Benchmark for Ag3Hf2F14 (C2/m)

Volume
- expt.: 14.76 Å³/atom (diffraction)
- calculated, r2SCAN: 15.02 Å³/atom
- calculated, PBE: 15.85 Å³/atom